SnSi15 (space group Amm2) / DFT (PBEsol) / mean atomic volume 21 Å³ per atom
tetragonal CsO2 (space group I4/mmm), at 2 GPa / revPBE / mean atomic volume 24 Å³ per atom [lab value: CsO2 (I4/mmm) at ambient pressure: volume 24.55 Å³/atom (diffraction)]
GeSiO$_4$ (space group P2$_1$/c), +2.25% uniaxial strain along [001] / r2SCAN meta-GGA / mean atomic volume 9 Å³ per atom
Si$_5$Ge$_2$CSn$_2$ (space group Imm2), at 6 GPa / DFT (PBEsol) / mean atomic volume 20 Å³ per atom
CoNiSi$_4$ (space group R$\bar{3}$m), -0.8% biaxial strain in the (11-20) plane / DFT (PBE) / mean atomic volume 13 Å³ per atom
rock-salt CsH (space group Fm-3m) / PET-OMAD-S (machine-learned potential) / mean atomic volume 31 Å³ per atom [lab value: volume 32.40 Å³/atom (diffraction)]
GeSiN$_2$O (space group Cm), +1% uniaxial strain along [010] / DFT (PBE) / mean atomic volume 13 Å³ per atom
NbTi$_3$Si$_2$Ge$_2$ (space group Pmmm), -0.75% uniaxial strain along [001] / DFT (PBE) / mean atomic volume 16 Å³ per atom
Sn2SSe (space group Pmn21) / rev-vdW-DF2 / mean atomic volume 26 Å³ per atom
HfTa$_4$W$_2$C$_7$ (space group R3m) / r2SCAN meta-GGA / mean atomic volume 11 Å³ per atom
CaMnSSe (space group R3m) / AM05 (remark: not the ground state) / mean atomic volume 21 Å³ per atom
Pt$_3$Zn$_3$Sn$_2$ (space group Pmm2), -2% biaxial strain in the (010) plane / PET-MAD-S 1.6 (machine-learned potential) / mean atomic volume 17 Å³ per atom
GaB$_3$P$_4$ (space group Imm2), at 3 GPa / GFN1-xTB (tight binding) / mean atomic volume 17 Å³ per atom
Hf$_2$Zr$_3$O$_{10}$ (space group R$\bar{3}$m), -1% uniaxial strain along [0001] / PET-MAD-S 1.6 (machine-learned potential) / mean atomic volume 11 Å³ per atom
calcite CaCO$_3$ / SevenNet-l3i5 (machine-learned potential) / mean atomic volume 13 Å³ per atom [lab value: volume 12.26 Å³/atom (diffraction)]
wurtzite GaP (space group P6$_3$mc) / GFN1-xTB (tight binding) / mean atomic volume 23 Å³ per atom [lab value: GaP (F-43m): volume 20.24 Å³/atom (diffraction)]
AgLaNb$_2$O$_7$ (space group I$\bar{4}$m2), at 2.5 GPa / DFT (PBEsol) / mean atomic volume 14 Å³ per atom [lab value: AgLaNb2O7 (I41/acd) at ambient pressure: volume 14.63 Å³/atom (diffraction)]
Sr$_2$ZrTiO$_6$ (space group Pmm2), at 6 GPa / PET-OMat-S (machine-learned potential) / mean atomic volume 13 Å³ per atom
Au (space group Fm$\bar{3}$m) / PBE+D3(BJ) / mean atomic volume 17 Å³ per atom [lab value: volume 16.96 Å³/atom (diffraction)]
CuZn2O3 (space group I-4m2) / DFT (PBEsol) / mean atomic volume 12 Å³ per atom
GaBNAs (space group P3m1) / MACE-MPA-0 (machine-learned potential) / mean atomic volume 13 Å³ per atom
Mg$_3$HgZn$_2$O$_6$ (space group Cm) / DFT (PBEsol) / mean atomic volume 13 Å³ per atom
Pb$_2$AlTaO$_6$ (space group P4/mmm), at 8 GPa / PET-OMAD-S (machine-learned potential) / mean atomic volume 12 Å³ per atom
Hg$_2$SSe (space group P3m1), -1.2% biaxial strain in the (0001) plane / r2SCAN meta-GGA / mean atomic volume 28 Å³ per atom